First-principles data

AlScO3 [Pm-3m, no. 221]
functional: revPBE
average electron effective mass: 0.65 m_e

C [Fd-3m], -0.5% biaxial strain in the (111) plane
functional: HSE06@PBE
calculated E_g (direct): 6.856 eV
measured: unstrained C (diamond, Fd-3m): smallest direct gap 7.4 eV (298 K)

Sn2GeSi [C222, no. 21]
functional: r²SCAN
average volume per atom: 22.3 A^3/atom

Ta2SiGe [Immm, no. 71]
functional: r²SCAN
density of electronic states g(E) within roughly 0.2 eV on either side of the Fermi level: 0.439 states/eV per atom
average band velocity magnitude at E_F: 7.196 10⁵ m/s

MgCu4O5 [R3m, no. 160]
functional: MACE-MPA-0 (machine-learned potential)
single-crystal elastic constant C44: 13.65 GPa

anatase-type stannic oxide, -2% uniaxial strain parallel to [110]
functional: GGA-PBEsol
calculated band gap E_g: 1.51 eV
measured: SnO2 (P42/mnm): band gap 3.7 eV (n-type)

TiWN [Cm]
functional: rev-vdW-DF2
density of electronic states g(E) within roughly 0.2 eV on either side of the Fermi level: 0.371 states/eV per atom

Fe2CoPt3Ni2 [Pmm2, no. 25]
functional: SCAN
remark: doubtful: it includes the strain energy of another functional's geometry
formation energy: -0.34 eV atom⁻¹

VCr2Ta3C6 [P3]
functional: GGA-PBE
unit cell dimension a: 5.114 Å
lattice parameter c: 5.721 Å
mass per unit volume: 9.864 g/cm^3
mean nearest-neighbour distance: 2.022 Å

half-Heusler NbCoSb, (001) biaxial strain, ε = +0.8%
functional: r²SCAN
remark: doubtful: the average over energy may be far from the value at the Fermi level itself, and can even change the other way
density of electronic states g(E) within roughly 0.2 eV on either side of the Fermi level: 1.450 states/eV per atom

Si3C2Ge [Cm, no. 8], under 3 GPa pressure
functional: GFN1-xTB (tight binding)
density of electronic states g(E) within roughly 0.4 eV on either side of the Fermi level: 0.197 states/eV per atom

GeAsSe, two-dimensional crystal, uniaxial ΔL/L_0 = +2% along the in-plane direction orthogonal to a shortest lattice vector
functional: GGA-PBEsol
calculated band gap E_g: 1.69 eV

PbCdSSe [P4/mmm, no. 123]
functional: GGA-PBEsol
average volume per atom: 24.2 A^3/atom

zirconium germanate (ZrGeO4) [Cmmm, no. 65]
functional: GGA-PBEsol
bulk modulus B: 218 GPa
measured: ZrGeO4 (I41/a): bulk modulus 238 GPa

Au2Sn [P63/mmc, no. 194]
functional: GGA-PBEsol
formation energy: -0.02 eV atom⁻¹

cinnabar-type mercuric selenide [P3121, no. 152]
functional: DFT-LDA
orientationally averaged effective hole mass (harmonic average): 0.782 m_e
measured: HgSe (zinc blende, F-43m): hole mass 0.78 m_e

Zr5CN4 [C2/m, no. 12], (100) biaxial strain, ε = -0.8%
functional: GGA-PBEsol
average volume per atom: 11.9 A^3/atom

HfNi5 [F-43m]
functional: r2SCAN+rVV10
formation energy: -0.31 eV atom⁻¹

GeSiN2O [P21, no. 4], (100) biaxial strain, ε_∥ = +2%, ε_⊥ = 0
functional: PBE0@PBE
calculated band gap E_g: 5.51 eV

CuAl2B6 [R-3m, no. 166]
functional: GGA-PBE
formation energy: 0.05 eV atom⁻¹

CoPt2Al2 [Imm2, no. 44]
functional: MACE-MPA-0 (machine-learned potential)
modulus of rigidity (Hill average): 70.06 GPa
Young's modulus E in the Hill approximation: 185.9 GPa

cubic perovskite rubidium manganese trifluoride [Pm-3m, no. 221]
functional: DFT-LDA
remark: doubtful
orientationally averaged effective hole mass (harmonic average): 2.498 m_e

CdZn2Sc2O6 [R3m, no. 160]
functional: MACE-MPA-0+D3(BJ) (machine-learned potential)
bulk modulus B: 132 GPa

ZrHfO4 [P-4m2, no. 115]
functional: DFT-LDA
calculated E_g (direct): 4.341 eV

Sc3BSn [Pm-3m, no. 221], -2% uniaxial strain parallel to [111]
functional: GGA-PBEsol
average volume per atom: 19.2 A^3/atom
measured: unstrained Sc3BSn (Pm-3m): volume 19.10 Å³/atom (diffraction)

MnFeNi2 [Pmmm, no. 47], -1.2% uniaxial strain parallel to [001]
functional: GGA-PBE
density of electronic states g(E) within roughly 0.2 eV on either side of the Fermi level: 0.888 states/eV per atom
spin polarization around the Fermi energy: -43.99 %
largest local magnetic moment (spin contribution): 3.305 μ_B
strain energy per atom: 0.808 meV atom⁻¹
uniaxial stress (tension positive): -1.326 GPa

InGaSc2N4 [Pm, no. 6]
functional: GGA-PBEsol
average volume per atom: 13.7 A^3/atom

LaFe2P2 [I4/mmm], at 2.5 GPa
functional: GGA-PBEsol
density of electronic states g(E) within roughly 0.2 eV on either side of the Fermi level: 0.683 states/eV per atom

KLaZr2O6 [P4/mmm]
functional: GGA-PBE
remark: without LO-TO splitting
ω_max(Γ): 730 cm-1

AuAl [Pnma, no. 62]
functional: GGA-PBEsol
average volume per atom: 17.0 A^3/atom

In3GaPSb2As [Pmm2, no. 25], -1% uniaxial strain parallel to [001]
functional: PET-OMat-S (machine-learned potential)
strain energy per atom: 0.454 meV atom⁻¹
uniaxial stress (tension positive): -0.456 GPa

HfZr3O8 [C2/m, no. 12]
functional: HSE06@PBE
calculated E_g (direct): 5.592 eV